{"compound": "Ir-Cu-Al compound Ir2CuAl", "space_group": "#99", "method": "BLYP", "E_form [eV atom⁻¹]": -0.24}
{"compound": "beryllium oxide (BeO)", "space_group": "#216", "method": "WC", "calculated minimum direct band gap [eV]": 7.454, "expt.": "BeO (P63mc): band gap = 10.4 eV"}
{"compound": "HfRh2Zn", "space_group": "Fm-3m", "method": "hybrid DFT (HSE06)", "E_form [eV atom⁻¹]": -1.06}
{"compound": "BaSrLa4Cd2O10", "space_group": "#97", "method": "SevenNet-l3i5+D3(BJ) (machine-learned potential)", "average volume per atom [Å³ per atom]": 16.1}
{"compound": "radium barium oxide (Ra3BaO4)", "space_group": "#65", "method": "r²SCAN+D4", "remark": "doubtful", "hole conductivity effective mass (directional harmonic mean) [m0]": 0.909}
{"compound": "lead oxide (PbO2)", "space_group": "#141", "method": "DFT (PBEsol)", "average volume per atom [Å³ per atom]": 16.1, "expt.": "PbO2 (P42/mnm): volume = 13.88 Å³/atom (diffraction)"}
{"compound": "barium cobalt iridium oxide (BaCoIrO6)", "space_group": "#149", "method": "DFT (PBEsol)", "polycrystalline longitudinal sound velocity [km/s]": 4.820, "S-wave velocity of the polycrystalline material [km/s]": 2.417, "elastic-constant Debye temperature T_D [K]": 336.6}
{"compound": "Cd4SnSe3Te2", "space_group": "#160", "method": "DFT (PBEsol)", "average volume per atom [Å³ per atom]": 24.9}